KPS3 in Immm, #71 was studied in r2SCANh, where its calculated bandgap equals 2.63 eV.
Mg2V2IBr7 in Cm was studied in LDA (remark: not the ground state), where its calculated bandgap equals 0.77 eV.
Within r2SCAN+D3(BJ)-ATM+SOC, TiTa4Mo in C2/m (+1.5% uniaxial strain along [100], other dimensions held) is found to have a calculated bandgap of 0.00 eV.
Within HSE06, ZrInZn2 in P4/mmm, #123 (remark: doubtful) is found to have an average Fermi velocity of 6.854 10⁵ m/s.
TiCoPtAl in I-4m2, #119 was studied in r²SCAN, where its average Fermi velocity equals 2.882 10⁵ m/s.
NaBiSe2 in R3m, #160 was studied in GGA-PBEsol, where its calculated bandgap equals 0.78 eV.
Zr2Ga in I4/mcm, #140 was studied in r²SCAN, where its formation enthalpy equals -0.54 eV/atom. Experiment gives Zr2Ga (I4/mcm) a formation enthalpy of -160 kJ/mol (give or take 0.022, by direct synthesis calorimetry).
BaAg2SnS4 in I222 (-1.2% uniaxial strain along [010]) was studied in r2SCAN+D3(BJ), where its calculated lowest direct band-gap energy E_dir equals 1.449 eV.
gallium arsenide in P4_2/mnm, #136 was studied in HSE06, where its a-axis lattice constant equals 6.942 Å, its c-axis length equals 4.021 Å, its volumetric mass density equals 4.957 g/cm3, its mean nearest-neighbour distance equals 2.446 Å and its average distance from As to its 4 nearest neighbors equals 2.466 Å. In experiments on GaAs (zincblende, F-43m), the density is 5.32 g/cm³ (300 K).
Within r²SCAN, NaIrS2 in R3m, #160 is found to have an atomic volume of 18.1 A^3/atom.
Y4BiAsO4 in Cmmm, #65 was studied in GGA-PBEsol, where its S-wave velocity of the polycrystalline material equals 2.418 km s⁻¹ and its θD from elastic constants equals 303.0 K.
Within HSE06, AgInSn in I4mm, #107 is found to have a compression modulus of 55 GPa.
Within PET-OMAD-S (machine-learned potential), ScTiCu4GeAl in P4/mmm, #123 is found to have a compression modulus of 118 GPa.
GaAl5P6 in P-4m2 (at 3 GPa) was studied in GW (G0W0@HSE06), where its calculated bandgap equals 2.42 eV.
Within GGA-PBEsol, MgB2SiO6 in R-3, #148 is found to have a CBM effective mass of 1.31 mₑ.
Within CHGNet 0.3.0 (machine-learned potential), Zn2Cd4SeTe5 in P3m1, #156 (biaxially strained by +1.5% in the (0001) plane) is found to have an E_strain of 1.035 meV per atom and an avg. in-plane stress (+ = tension) of 0.339 GPa.